DFT results

Formula	Symmetry	Case	Functional	Remark	Result	measured
SiSn	Fm$\bar{3}$m	-	r2SCAN	-	theoretical density 5.495 g/cm³; ⟨d$_{NN}$⟩ 2.810 angstrom; lattice parameter a 5.619 angstrom; shortest interatomic distance involving Sn 2.810 angstrom	-
CdO$_6$Si$_2$Zn	R3	-	MACE-MPA-0 (machine-learned potential)	-	atomic volume 10.7 Å^3/atom	-
wurtzite GaN	P63mc	-1% biaxial strain in the (0001) plane	PBEsol	without LO-TO splitting	highest optical phonon frequency at Γ 686 cm^-1	unstrained GaN (P63mc): highest zone-centre phonon = 692 cm⁻¹ (300 K, inelastic x-ray scattering)
CdPbSSe	Pmm2	-	LDA	-	atomic volume 30.3 Å^3/atom	-